compound	space group	functional	remark	result	measured
α-elemental gadolinium	-	AM05	in its own antiferromagnetic order	net magnetic moment μ 0.00 μ_B/atom	saturation moment per atom = 7.6 μB (from low-temperature saturation magnetisation)
CdIn2S4	Fd-3m	PBEsol	-	calculated electronic band gap 1.18 eV	band gap = 2.2 eV (single crystal, 0 K, electrical measurements)